Computed values

According to DFT-PBE, zinc blende SnGe has a V/N of 30.0 Å^3/atom.
At the rev-vdW-DF2 level, SnGeSe$_{2}$ (Cmc2$_{1}$, no. 36) shows a V/N of 25.7 Å^3/atom.
At the DFT-PBE level, KAsO$_{3}$ (Fd$\bar{3}$m, no. 227) shows a V/N of 12.8 Å^3/atom. Measurements on KAsO3 (P21/c) find a volume of 17.18 Å³/atom (100 K, diffraction).
According to PET-OMat-S (machine-learned potential), TaCoCuAl (P4mm, no. 99) has a V/N of 13.5 Å^3/atom.
At the PBEsol+D3(BJ) level, InGaAlP$_{3}$ (Cm, no. 8) shows a V/N of 21.7 Å^3/atom.
At the PET-OMat-S (machine-learned potential) level, KAlMo$_{2}$O$_{8}$ (P$\bar{3}$m1, no. 164) shows a V/N of 16.6 Å^3/atom.
At the MACE-MPA-0 (machine-learned potential) level, RuMo2Al (Fm-3m) shows a V/N of 15.1 Å^3/atom.
According to PET-OMat-S (machine-learned potential), Si7C (P-43m) (-0.8% biaxial strain in the (111) plane) has a V/N of 17.3 Å^3/atom.
According to MACE-MPA-0 (machine-learned potential), Hf$_{3}$Nb$_{2}$Se$_{10}$ (I4/mmm, no. 139) has a V/N of 22.8 Å^3/atom.
At the DFT-PBEsol level, LuScTi$_{2}$O$_{7}$ (C2, no. 5) shows a V/N of 13.5 Å^3/atom.
According to PET-OMat-S (machine-learned potential), Fe$_{5}$Pt$_{3}$Ni$_{2}$ (P4/mmm, no. 123) (+1.5% uniaxial strain along [100]) has a V/N of 13.0 Å^3/atom.
According to DFT-PBE, AuMnSn (F$\bar{4}$3m, no. 216) has a V/N of 21.5 Å^3/atom.